Calculations on tetragonal TiAl4 [I4/m, no. 87] with LDA (VWN) yield a mean density of states in a window of roughly ±0.2 eV centred on EF of 0.656 states/eV per atom. Calculations on Hf3Mo2Pd [P4/mmm] with BLYP yield a mean density of states in a window of roughly ±0.2 eV centred on EF of 0.954 states/eV per atom. Calculations on tetragonal Zr2VSi2 [P4/mbm, no. 127] (on the lattice of Nb2VSi2) with r2SCAN+SOC yield a mean density of states in a window of roughly ±0.2 eV centred on EF of 0.465 states/eV per atom. Calculations on HfZrSe3Te [P3m1] (-1% biaxial strain in the (0001) plane) with LDA+SOC yield a mean density of states in a window of roughly ±0.2 eV centred on EF of 0.213 states/eV per atom. With DFT (PBEsol), we obtain for rhombohedral NbCr2C2 [R-3m, no. 166] (+0.75% uniaxial strain along [1-100]) a mean density of states in a window of roughly ±0.2 eV centred on EF of 0.915 states/eV per atom, a ΔE vs. the undeformed cell of 0.727 meV atom⁻¹ and a longitudinal stress in uniaxial tension (+) or compression (−) of 2.849 GPa. Calculations on orthorhombic BaCaCuAg [Amm2, no. 38] with DFT (PBEsol) yield a mean density of states in a window of roughly ±0.2 eV centred on EF of 0.642 states/eV per atom, a mean Fermi velocity ⟨vF⟩ of 4.341 10⁵ m/s, a G_VRH of 13.73 GPa, an E_VRH of 35.72 GPa, an isotropically averaged Drude plasma energy of 3.790 eV and a ρ × λ (directional average) of 17.62 10⁻¹⁶ Ω m². With HSE06 hybrid DFT, we obtain for orthorhombic Ga2AlAsP4 [Amm2, no. 38] a mean density of states in a window of roughly ±0.2 eV centred on EF of 0.161 states/eV per atom. Calculations on cubic Nb3Rh [Pm-3n, no. 223] with HSE06 hybrid DFT yield a mean density of states in a window of roughly ±0.2 eV centred on EF of 0.338 states/eV per atom. Calculations on Au [Fm-3m] with r2SCAN+D4 yield a mean density of states in a window of roughly ±0.2 eV centred on EF of 0.269 states/eV per atom, a mean Fermi velocity ⟨vF⟩ of 14.28 10⁵ m/s, an isotropically averaged Drude plasma energy of 9.181 eV and a ρ × λ (directional average) of 8.440 10⁻¹⁶ Ω m². Experiment gives it a plasma energy of 9.03 eV (Drude fit by eye to infrared optical constants). With LAK, we obtain for rhombohedral Sn2BiSbSe5 [R3m, no. 160] a mean density of states in a window of roughly ±0.2 eV centred on EF of 0.074 states/eV per atom. With HSE12s+SOC, we obtain for tetragonal Hf3Si2 [P4/mbm, no. 127] (-1% biaxial strain in the (001) plane) a mean density of states in a window of roughly ±0.2 eV centred on EF of 0.498 states/eV per atom. With HSE06 hybrid DFT, we obtain for rhombohedral Si9C [R3m, no. 160] a mean density of states in a window of roughly ±0.2 eV centred on EF of 0.017 states/eV per atom. With DFT (PBEsol), we obtain for orthorhombic Nb5Pd [Cmmm, no. 65] (+2% biaxial strain in the (010) plane, other dimensions held) a mean density of states in a window of roughly ±0.2 eV centred on EF of 0.893 states/eV per atom, a ΔE vs. the undeformed cell of 17.06 meV atom⁻¹ and an avg. in-plane stress (+ = tension) of 7.689 GPa. Calculations on tetragonal HfIrAuSn [I-4m2, no. 119] with DFT (PBEsol) yield a mean density of states in a window of roughly ±0.2 eV centred on EF of 0.364 states/eV per atom and a mean Fermi velocity ⟨vF⟩ of 3.033 10⁵ m/s. With HSE06 hybrid DFT, we obtain for tetragonal Ti4Zn [I4/mmm, no. 139] (+1.2% biaxial strain in the (100) plane) a mean density of states in a window of roughly ±0.2 eV centred on EF of 0.770 states/eV per atom, a ΔE vs. the undeformed cell of 3.845 meV atom⁻¹ and an avg. in-plane stress (+ = tension) of 2.926 GPa. Calculations on cubic Mg7Zn [Fm-3m, no. 225] with DFT (PBEsol) (remark: doubtful: the k-mesh, or the interpolation on it, may be too coarse) yield a mean density of states in a window of roughly ±0.2 eV centred on EF of 0.458 states/eV per atom.